Q: What does hybrid DFT (HSE06) give for Y3C (R-3m)?
A: The calculated electronic band gap is 0.00 eV.

Q: What does PBEsol+D3(BJ) give for a neutral H vacancy (site 1 of 2) in Cs5H4Br (C2/m) (30-atom cell)?
A: The cell spin magnetic moment is 1 μB and the largest on-site spin moment is 0.150 μB.

Q: What does DFT (LDA) give for Sc2Cu2Sn (Cmmm)?
A: The calculated electronic band gap is 0.00 eV.

Task: estimate the r²SCAN+rVV10 result for a neutral Te vacancy (site 5 of 6) in a sheet of Bi5SbSe3Te6 (30-atom cell) (remark: doubtful).
Answer: E_vac − E_CBM 4.59 eV

Q: What does DFT-PBEsol give for EuGa4 (I4/mmm)?
A: The atomic volume is 19.6 Å³/atom.
In experiments on it, the volume is 20.94 Å³/atom (diffraction).

Task: estimate the DFT (r2SCAN) result for Si substituting for P in B4PAs2Sb (Pmm2) (1 in 8).
Answer: unit cell dimension a 3.417 Å, lattice parameter b 3.419 Å, c-axis length 9.725 Å, average bond length at the dopant site (4 nearest neighbors) 2.068 Å and ΔV/V (per-atom volumes) 0.196 %

Task: estimate the SevenNet-l3i5 (machine-learned potential) result for MgLu2TiO6 (P21/c) (remark: without LO-TO splitting).
Answer: highest-frequency Γ mode without LO–TO splitting 679 cm⁻¹

Task: estimate the hybrid DFT (HSE06) result for the (110) facet of ScV2 (I4/mmm) (11.2 Å film).
Answer: N(E) within ~0.2 eV of EF 0.620 states/eV per atom

Q: What does HISS give for the (100) facet of Ag8Sn3 (C2/m) (4.5 Å film) (remark: doubtful: it includes the strain energy of another functional's geometry)?
A: The E_surf is 0.83 J m-2.

Task: estimate the SevenNet-0 (machine-learned potential) result for FeRu3Al12 (Amm2).
Answer: atomic volume 16.6 Å³/atom

Task: estimate the hybrid DFT (HSE06) result for P substituting for Se (next to 1 Rh and 2 Sb) in a sheet of RhSbSe4 (1 in 24).
Answer: calculated energy gap between occupied and unoccupied states 0.724 eV, cell spin magnetic moment 1 μB and largest on-site spin moment 0.246 μB

Task: estimate the DFT-PBEsol result for AgCdHgAlTe4 (I-4).
Answer: me* 0.05 m_0

Q: What does SCAN+rVV10 give for the (11-20) facet of MgAs2O6 (P-31m) (9.6 Å film) (remark: doubtful: it includes the strain energy of another functional's geometry)?
A: The E_surf is 1.61 J m-2.

Task: estimate the optB88-vdW result for a neutral Sn vacancy in MgZn3Sn2O8 (C2/m) (28-atom cell).
Answer: calculated widest band gap in the vicinity of the Fermi level 1.418 eV and calculated energy gap between occupied and unoccupied states 0.000 eV

Task: estimate the DFT (r2SCAN) result for the (100) facet of Ba2PtPd (P21/m) (17.1 Å film).
Answer: WF 2.60 eV

Task: estimate the hybrid DFT (HSE06) result for gallium-site zinc (Zn_{Ga}) (site 2 of 2) in Ga3BP4 (P-4m2) (1 in 12) (remark: doubtful: it includes the strain energy of another functional's geometry).
Answer: substitution energy E_sub 1.08 eV

Q: What does PBEsol+D3(BJ)+SOC give for the (100) facet of Sc2Pd2Ga (Immm) (8.5 Å film)?
A: The N(E) within ~0.2 eV of EF is 0.773 states/eV per atom.

Task: estimate the DFT (r2SCAN) result for the (010) facet of CdSiN2 (Pna21) (6.7 Å film).
Answer: valence band maximum below the vacuum level 5.75 eV

Task: estimate the hybrid DFT (HSE06) result for Ru2Zn11In (P1) (close pair).
Answer: N(E) within ~0.4 eV of EF 0.296 states/eV per atom

Task: estimate the GAM result for the (100) facet of ScCo2BSi (I4mm) (7.2 Å film).
Answer: N(E) within ~0.2 eV of EF 0.647 states/eV per atom

Task: estimate the LAK result for gallium-site silicon (Si_{Ga}) (site 1 of 2) in InGaAlP3 (Pm) (1 in 4) (remark: doubtful: it includes the strain energy of another functional's geometry).
Answer: substitution energy E_sub 2.02 eV

Q: What does AM05 give for ruthenium-site iron (Fe_{Ru}) in La2RuNi3Si4 (P-4m2) (1 in 4) (remark: doubtful: it includes the strain energy of another functional's geometry)?
A: The substitution energy E_sub is 0.65 eV.

Q: What does HSE06+D3(BJ) give for CdSbI (P21/m)?
A: The calculated electronic band gap is 0.67 eV.

Task: estimate the DFT-PBEsol result for ordered Mg0.25Zn0.75Se0.25Te0.75 (Cm).
Answer: vt (polycrystal) 1.964 km s⁻¹ and ΘD (elastic) 216.5 K